HSEsol gives a (101)-oriented slab of Ti4SiBi2 (roughly 9 angstroms thick, using the ordered phase's crystallographic axes, outermost titanium atoms replaced by hafnium) a DOS within ~0.2 eV of E_F of 0.645 states/eV per atom.
r²SCAN predicts that Ag2GeTe3(010) surface (Cc) (20.0 Å thin film) has a surface energy σ of 0.28 J/m².
r²SCAN predicts that Sr-site Pb in B1 strontium oxide (site fraction 1/16) has a computed widest band gap in the vicinity of the Fermi level of 3.025 eV and a computed HOMO-LUMO gap of 3.025 eV. In the lab, undoped SrO (rocksalt, Fm-3m) shows a band gap of 6.1 eV (powder, O K-edge XES and XAS).
r2SCAN+SOC predicts that a neutral Cu-on-Al antisite (10-fold site) in YbCu4Al8 (Immm) (26-atom cell) has a DOS within ~0.4 eV of E_F of 0.772 states/eV per atom.
r2SCAN+SOC predicts that Sc-site Y in intermetallic Sc2RhGa8 (Cmmm) (site fraction 1/6) (remark: doubtful: it includes the strain energy of another functional's geometry) has a substitution energy E_sub of -0.09 eV.
MACE-MPA-0 (machine-learned potential) gives Sr2YCu3O6 (P4/mmm) a ΔE_f of -2.03 eV per atom.
WC predicts that ZrTiGeSi3(100) surface (C2) (6.5 Å thin film) has an E_vac − E_F of 3.95 eV.
vdW-DF-cx predicts that neutral antisite Ti on the La sublattice in LaTiSb2 (lanthanum titanium antimonide) (P4/nmm) (32-atom cell, chemical potentials of the pure elements) (remark: doubtful: it includes the strain energy of another functional's geometry) has a formation energy of 3.18 eV.
HSE predicts that Hf-site Ta (next to 6 N) in Hf2VCN2 (P3m1) (site fraction 1/8) (remark: doubtful: the cells may differ in a second way, such as a distortion that only some of them made, so their differences needn't come from the stated change) has a DOS within ~0.4 eV of E_F of 0.267 states/eV per atom.
r²SCAN predicts that Nb substituting for Sc (next to 12 Al, 1 La and 3 Sc) in LaSc3Al8 (P3m1) (1 in 9) has a DOS within ~0.4 eV of E_F of 0.505 states/eV per atom.
r²SCAN predicts that S-site P in HgCdSTe (R3m) (site fraction 1/7) has a substitution energy E_sub of 1.28 eV.
optB88-vdW predicts that Ag-site Pb (12-fold site) in intermetallic YAg8Al4 (C2/m) (site fraction 1/16) (remark: doubtful: it includes the strain energy of another functional's geometry) has a substitution energy E_sub of 1.19 eV.
LDA predicts that Pu4BiSb3 (Pm-3m) has a DOS within ~0.4 eV of E_F of 3.741 states/eV per atom, a degree of spin polarisation around E_F of 94.33 %, a largest local magnetic moment (spin contribution) of 4.808 μB and a ΔE_mix vs. Fm-3m PuBi and Fm-3m PuSb of 5.085 meV per atom.
GGA-PBEsol gives As-site S (site 1 of 2) in In4P3As (P3m1) (site fraction 1/6) a substitution energy E_sub of -0.06 eV.
HSE predicts that a neutral Te vacancy (next to 2 Ni) in NiSnTe4 (nickel tin telluride) (P2/m) (24-atom supercell) has a DOS within ~0.4 eV of E_F of 0.389 states/eV per atom.
r²SCAN gives Mg2TaPd9 (P4/mmm) a DOS within ~0.4 eV of E_F of 0.655 states/eV per atom.